DFT results

At the GW (G0W0@PBEsol) level, rutile stannic oxide shows a computed band gap of 2.0 eV. Experimentally, it has a band gap of 3.8 eV (rutile, powder, UV-vis-NIR diffuse reflectance). According to LDA, hafnium diselenide [Fm3̄m, cubic] has a DOS within ~0.2 eV of E_F of 0.307 states/eV per atom and a mean Fermi velocity ⟨v_F⟩ of 5.674 10⁵ m/s. According to GGA-PBEsol, Hg₂Ta₂O₇ [Fd3̄m, cubic] has a formation energy of -2.0 eV/atom. At the r²SCAN level, ordered In₀.₇₅Al₀.₂₅N [Pm, monoclinic] (lattice fixed to that of In₃GaN₄) shows a computed lowest direct band-gap energy E_dir of 0.673 eV. At the GGA-PBE level, Ca₆Mg₁₇Mn₆ [Fm3̄m, cubic] shows an a of 14.09 angstrom. According to mBJ, NaBiSeTe [P3m1] has a CBM effective mass of 0.41 m_0. At the SevenNet-0 (machine-learned potential) level, CuAu-ordered GaP₀.₅As₀.₅ shows a softest optical mode frequency at q = 0 (negative if unstable) of 97.69 1/cm. At the GGA-PBEsol level, lanthanum lutetium oxide [Pnma, orthorhombic] (uniaxial [001] strain of +2%) shows a longest Lu–neighbour distance in the first coordination sphere of 2.217 angstrom.